DFT results

α-zinc pyrovanadate, -0.5% uniaxial strain along [001] by DFT (r2SCAN) (remark: without LO-TO splitting) → highest Γ-point phonon frequency 980 cm⁻¹
Y2SeO5 (#39) by r²SCAN+D3(BJ) (remark: without LO-TO splitting) → highest Γ-point phonon frequency 833 cm⁻¹
In2TlAl2Sb5 (Imm2) by DFT (PBEsol) (remark: without LO-TO splitting) → highest Γ-point phonon frequency 303 cm⁻¹
Nb3W3Ge2Si (#189) by MACE-MPA-0 (machine-learned potential) (remark: without LO-TO splitting) → highest Γ-point phonon frequency 467 cm⁻¹
Ga2Se2Te (#109) by DFT (PBEsol) (remark: without LO-TO splitting) → highest Γ-point phonon frequency 283 cm⁻¹
Pt3S2 (R32) by DFT (PBEsol) (remark: without LO-TO splitting) → highest Γ-point phonon frequency 302 cm⁻¹
CaPdCl5 (#15) by DFT (r2SCAN) (remark: without LO-TO splitting) → highest Γ-point phonon frequency 364 cm⁻¹
BaInSb (P3m1) by DFT (PBEsol) (remark: without LO-TO splitting) → highest Γ-point phonon frequency 133 cm⁻¹
half-Heusler MgPtSb (F-43m), -0.5% biaxial strain in the (110) plane by hybrid DFT (HSE06) (remark: without LO-TO splitting) → highest Γ-point phonon frequency 246 cm⁻¹
wurtzite boron nitride, +2.25% shear strain between [1-100] and [11-20] by MACE-MPA-0+D3(BJ) (machine-learned potential) (remark: without LO-TO splitting) → highest Γ-point phonon frequency 1097 cm⁻¹; vs experiment: unstrained BN (hexagonal, AA' stacking, P63/mmc): highest zone-centre phonon 1367 cm⁻¹ (infrared spectroscopy)
Hg2Zn3Se4Te (#160), -0.5% biaxial strain in the (0001) plane by Stillinger-Weber (force field) (remark: without LO-TO splitting) → highest Γ-point phonon frequency 319 cm⁻¹
ScPt2Ga (P4/mmm) by hybrid DFT (HSE06) (remark: without LO-TO splitting) → highest Γ-point phonon frequency 307 cm⁻¹